Within PET-OMat-S+D3(BJ) (machine-learned potential), Ga8TeSe7 [P3m1] (+1.5% uniaxial strain along [11-20]) is found to have a volume of 25.4 Å³ per atom.
Ca2K3O6V [Fddd] was studied in PBE+U, where its lattice constant a equals 7.190 Å, its lattice constant b equals 9.760 Å and its lattice constant c equals 19.88 Å.
ordered Cd0.5Hg0.5O [P4/mmm] (+2.4% biaxial strain parallel to (001), zero out-of-plane strain) was studied in PBE, where its density of states within about 0.2 eV of the Fermi level equals 0.156 states/eV per atom, its mean Fermi velocity equals 3.504 10⁵ m/s, its energy relative to the unstrained cell equals 11.14 meV/atom and its mean in-plane stress, positive in tension equals 5.066 GPa.
LiNiZn2 [Fm-3m] was studied in PW91, where its formation energy equals -0.26 eV per atom.
Within SevenNet-0 (machine-learned potential), HfO9Sr3Zr2 [P4/mmm] (remark: without LO-TO splitting) is found to have a highest zone-center phonon frequency of 783 cm⁻¹.
Ba2Sb [Pnma] was studied in PET-OMAD-S (machine-learned potential), where its bulk modulus equals 24 GPa.
Within MACE-MPA-0 (machine-learned potential), ordered YTa0.5Nb0.5O4 [Immm] (remark: without LO-TO splitting) is found to have a highest zone-center phonon frequency of 758 cm⁻¹.
ordered InP0.75As0.25 [R-3m] (-2.4% biaxial strain parallel to (10-10), zero out-of-plane strain) was studied in PBE, where its calculated band gap equals 0.00 eV.
Sc2InN3 [P-3m1] (-1% uniaxial strain along [0001]) was studied in r2SCAN, where its mean electron effective mass equals 0.55 electron masses.
Within PBE, MgPb4SnTe6 [P-3m1] (same cell size and shape as Pb4CdSnTe6) is found to have an elastic constant C33 of 59.03 GPa and an elastic constant C44 of 30.28 GPa.
Si4TiW [Amm2] was studied in PBE, where its formation energy equals -0.22 eV per atom.
Within r2SCAN, BiO6Pb2Sc [Amm2] is found to have a volume of 14.6 Å³ per atom.
Within GLLB-SC, GeMgO2 [P4mm] (under 1.5 GPa pressure) is found to have a hole mass (harmonic mean over directions) of 1.407 m_e.
Within PBE, ordered Hf0.4Zr0.2Ti0.4N [Cm] (-1.2% (010) biaxial strain) is found to have a density of states within about 0.2 eV of the Fermi level of 0.394 states/eV per atom and a mean in-plane stress, positive in tension of -7.654 GPa.
cubic lead fluoride (orthorhombic Aea2 starting geometry) was studied in PBE (remark: doubtful: it includes the strain energy of another functional's geometry), where its formation energy equals -2.41 eV per atom. As measured, it has a formation enthalpy of -675.99 kJ/mol (β, 298.15 K).
Within LDA, iron selenide [R-3m] is found to have a density of states within about 0.4 eV of the Fermi level of 0.868 states/eV per atom and a largest spin moment on one atom of 2.612 μB.
Within HSE06@PBE, O6Se2Sn [Pa-3] is found to have a calculated smallest direct gap of 4.732 eV.
Within PBE, anatase hafnium oxide (-1% (001) biaxial strain) is found to have a static dielectric constant of 12.7. Experiment gives unstrained HfO2 (phase not stated) a static permittivity of 25 (298 K).
Within PBEsol, Al2CoRu [P4/mmm] is found to have a lattice constant a of 2.914 Å, a lattice constant c of 5.793 Å, a density of 7.226 g/cm³, a mean distance to the nearest neighbour of 2.505 Å, a shortest distance from Ru to its first shell of neighbours of 2.545 Å and a longest distance from Ru to its first shell of neighbours of 2.545 Å.
Within PBE+U, cadmium pyrovanadate [C2/m] is found to have a largest spin moment on one atom of 0.000 μB.
A sheet of FeSe4Ta (+3.6% uniaxial strain along the shortest lattice vector, other dimensions fixed) was studied in PET-MAD-S 1.6 (machine-learned potential), where its lowest optical phonon at the zone centre (negative if imaginary) equals 66.92 cm⁻¹.
Within PET-OMAD-S (machine-learned potential), ordered In0.75Ga0.25P0.5As0.5 [P-4m2] is found to have a formation energy of -0.22 eV per atom.
PbGe2C [R3m] (-0.8% biaxial strain in the (11-20) plane) was studied in PET-MAD-S 1.6 (machine-learned potential), where its volume equals 20.7 Å³ per atom.
Within PBE+D3(BJ), SSeSn [P2/m] (remark: doubtful) is found to have a hole mass (harmonic mean over directions) of 1.188 m_e.
N2OZr2 [C2/m] was studied in PBE, where its formation energy equals -2.06 eV per atom.
La2NP [P4/mmm] (same cell size and shape as Y2PN) was studied in PBE, where its mean distance to the nearest neighbour equals 2.663 Å and its mean distance from the La site to its 6 nearest neighbours equals 2.668 Å.
Within PBEsol, MgLa2TiO6 [P21/c] (+0.8% uniaxial strain along [100]) is found to have a volume of 12.1 Å³ per atom. Experiment gives unstrained MgLa2TiO6 (P21/c) a volume of 12.10 Å³/atom (diffraction).
Within r2SCAN, wurtzite AlSb [P63mc] (-0.75% uniaxial strain along [0001]) is found to have a volume of 29.4 Å³ per atom. Experiment gives unstrained AlSb (F-43m) a volume of 28.86 Å³/atom (diffraction).
LiSrLaHf3O9 [P3m1] was studied in PBE, where its lattice constant a equals 5.822 Å, its lattice constant c equals 7.274 Å, its density equals 7.101 g/cm³ and its mean distance to the nearest neighbour equals 2.112 Å.
A sheet of Al2TeSe was studied in LDA (remark: without LO-TO splitting), where its highest zone-center phonon frequency equals 450 cm⁻¹.
A sheet of MoSe3TeTi was studied in HSE06, where its calculated band gap equals 0.00 eV.
Within PET-OMat-S (machine-learned potential), Al4Ni3Rh [Im-3m] is found to have a shear modulus (Hill average) of 55.44 GPa, a Young's modulus (Hill average) of 149.4 GPa, an elastic constant C11 of 186.6 GPa, an elastic constant C12 of 152.0 GPa, an elastic constant C44 of 114.4 GPa and a Poisson's ratio (Hill average) of 0.348.